Calculated properties

| Formula | Space group | System | Method | Remark | Result | observed |
|---|---|---|---|---|---|---|
| As$_2$CaMg$_2$ | P-3m1 | As-site Sn, 1 out of 12 | HSE | - | computed width of the largest electronic gap close to E$_F$ 1.302 eV; computed electronic gap between occupied and empty levels 0.000 eV | - |
| AlCu(11-20) slab | R-3m | 8.2 Å thin film | DFT-LDA | doubtful: it includes the strain energy of another functional's geometry | E$_{surf}$ 1.6 J/m² | - |
| Ge$_3$Mn$_2$NiPd$_3$ | Amm2 | - | GGA-PBEsol | - | computed band gap E$_g$ 0.0 eV | - |
| Ga$_3$GeTa$_{12}$ | Fm-3 | - | DFT-LDA | doubtful: it includes the strain energy of another functional's geometry | E$_f$ -0.1 eV per atom | - |
| AlNiZr | P-62m | - | GGA-PBE | - | density of states within about 0.2 eV of the Fermi energy 0.544 states/eV per atom | - |
| Cs2SBr3I3 | R3m | - | GGA-PBEsol | doubtful | mean clamped-ion dielectric constant 6.136; directionally averaged long-wavelength refractive index 2.477 | - |
| Nb4S5Se3 | P3m1 | Cl substituting for S (site 4 of 5), 6.67% Cl | GFN1-xTB (tight binding) | doubtful: the average over energy may be far from the value at the Fermi level itself, and can even change the other way | density of states within about 0.4 eV of the Fermi energy 1.003 states/eV per atom | - |
| trigonal iron thiogallate | - | - | r²SCAN | - | largest atomic spin magnetic moment 3.420 μ_B | - |
| Zn2SSe | P63mc | (10-10) surface, 3.4 Å film | SevenNet-0 (machine-learned potential) | - | E$_{surf}$ 0.2 J/m² | - |
| hafnium silicate(010) slab | Cmmm | 9.7 Å thin film | HSE06@PBE | - | computed band gap E$_g$ 3.1 eV | bulk HfSiO4 (amorphous): band gap 6.0 eV |
| CoNi(10-10) slab | R-3m | 4.2 Å thin film | GGA-PBEsol | - | ⟨d$_{NN}$⟩ 2.345 Å; separation of the film's two opposite outermost atomic planes 3.205 Å; shortest interatomic distance 2.325 Å | - |
| yttrium hafnate | C2/m | neutral O vacancy defect (4-fold site), 33-atom cell, μ$_i$ = μ$_i$(pure element) | GGA-PBEsol | - | formation enthalpy 6.6 eV | - |
| ordered AlP$_{0.5}$As$_{0.5}$(110) slab | Pmn2$_1$ | 10.2 Å thin film | GGA-PBE | - | computed band gap E$_g$ 1.7 eV | - |
| ordered Sr$_{0.25}$Ca$_{0.75}$O(010) slab | C2/m | 3.4 Å thin film | GGA-PBEsol | - | electron affinity (EA) 1.4 eV | - |
| Co$_2$MnP$_2$W(100) slab | Pmn2$_1$ | 7.1 Å thin film | SevenNet-l3i5 (machine-learned potential) | - | E$_{surf}$ 2.1 J/m² | - |
| ordered PbS$_{0.5}$Se$_{0.5}$(110) slab | P4mm | 12.3 Å thin film | DFT-LDA | - | computed band gap E$_g$ 1.1 eV | bulk PbS0.5Se0.5 (alloy, Fm-3m): band gap 0.33 eV (300 K) |
| CdZn | P-6m2 | (11-20) surface, 5.8 Å film | PW91 | - | computed band gap E$_g$ 0.0 eV | - |
| Al$_2$CuTi | P4/mmm | neutral Cu vacancy defect, 32-atom cell, μ$_i$ = μ$_i$(pure element) | GGA-PBEsol | - | formation enthalpy 0.5 eV | - |
| ordered In$_{0.5}$Ga$_{0.5}$As | Pm | neutral Ga vacancy defect (site 4 of 4), 32-atom simulation cell | GGA-PBEsol | - | average outward relaxation of the first-neighbor shell around the defect -0.307 Å; maximum displacement of a host atom from its unrelaxed position 0.538 Å | - |
| MnFeGe2 | P21 | (100) surface, 4.6 Å film | GGA-PBEsol | - | magnetic moment per atom 1.1 Bohr magnetons per atom | - |
| ordered Ga$_{0.75}$Al$_{0.25}$N | P3m1 | - | GGA-PBEsol | doubtful: it includes the strain energy of another functional's geometry | E$_f$ -0.8 eV per atom | - |
| Cd2Zn3S5 | R3m | - | GGA-PBEsol | - | lattice constant a 3.902 Å; lattice parameter c 48.53 Å; D$_{calc}$ 4.526 g/cm3; ⟨d$_{NN}$⟩ 2.357 Å; shortest interatomic distance 2.312 Å | - |
| Cd4Zn3HgSe8 | Cm | - | Stillinger-Weber (force field) | - | compression modulus 58 GPa | - |
| tetragonal hafnium oxide | - | (001) biaxial strain, ε$_∥$ = -2% | r²SCAN | - | computed width of the largest electronic gap close to E$_F$ 4.853 eV; computed electronic gap between occupied and empty levels 4.853 eV | HfO2 (phase not stated): band gap 5.6 eV (approximate, gate dielectric) |
| zirconium silicon selenide(100) slab | P4/nmm | 9.0 Å thin film | GGA-PBEsol | - | WF 4.5 eV | - |
| Sn2SiC | R3m | - | r²SCAN | - | density of states within about 0.2 eV of the Fermi energy 0.165 states/eV per atom; Fermi velocity averaged over the Fermi surface 3.932 10⁵ m/s | - |
| IrPtSi2 | Pmn21 | (100) surface, 5.3 Å film | GGA-PBE | - | density of states within about 0.4 eV of the Fermi energy 0.428 states/eV per atom | - |
| CaIn2O4 | I41/amd | Ag substituting for Ca, 1 in 4 | GGA-PBEsol | - | substitution energy 6.9 eV | - |
| M'-yttrium tantalate(010) slab | - | 11.1 Å thin film | GGA-PBE | - | E$_{surf}$ 0.6 J/m² | - |
| rutile TiO2 | P42/mnm | (101) surface, 12.5 Å film | GGA-PBE | - | E$_{surf}$ 1.0 J/m² | TiO2 (rutile, P42/mnm): mean surface energy 2.2 J/m² (surface enthalpy) |
| CoMnMo$_8$Ni$_4$Pt$_2$ | I4/mmm | - | PBE+rVV10L | - | magnetic moment per atom 0.1 Bohr magnetons per atom | - |
| TaTiW$_2$(010) slab | Cmm2 | 4.6 Å thin film | EAM (force field) | - | E$_{surf}$ 2.1 J/m² | - |